With MACE-MPA-0+D3(BJ) (machine-learned potential), we obtain for In2Zn2CdO6 (space group R3m, no. 160) a B0 of 130 GPa. With PET-OMat-S (machine-learned potential), we obtain for Ga2In3AsSb4 (space group R3m, no. 160) a B0 of 40 GPa. With PBE, we obtain for zinc-blende CdTe (space group F-43m) a B0 of 39 GPa. Experimentally, it has a bulk modulus of 42 GPa (zincblende, powder, high-pressure XRD). With SevenNet-0+D3(BJ) (machine-learned potential), we obtain for PtRb3O2 (space group P4_2/mnm, no. 136) a B0 of 27 GPa. With PBEsol, we obtain for BaSrRh4Ge4 (space group C2/m) a B0 of 83 GPa. Calculations on VNbTaC2N (space group Pm, no. 6) with PET-OMat-S (machine-learned potential) yield a B0 of 254 GPa. With MACE-MPA-0 (machine-learned potential), we obtain for Ni2Co2WFe3 (space group Cmm2, no. 35) a B0 of 188 GPa. With PET-MAD-S 1.6 (machine-learned potential), we obtain for Ti2ZrHfS8 (space group P1, no. 1) a B0 of 96 GPa. With SevenNet-l3i5 (machine-learned potential), we obtain for Zr3C2 (space group R-3c, no. 167) a B0 of 185 GPa. Calculations on Ca3SSe2 (space group P-6m2) with PBE yield a B0 of 50 GPa. With MACE-MPA-0 (machine-learned potential), we obtain for NiCoFe (space group P2/m, no. 10) a B0 of 173 GPa. In the lab, NiCoFe (alloy, Fm-3m) shows a bulk modulus of 177 GPa (from single-crystal sound velocities). Calculations on InScO3 (space group P-3m1, no. 164) with MACE-MPA-0 (machine-learned potential) yield a B0 of 126 GPa.